Simulation summary

Experimentally, TaC (Fm-3m) has a volume of 11.04 Å³/atom (diffraction). Calculations on rocksalt TaC with DFT-LDA yield a V/N of 10.7 Å^3/atom.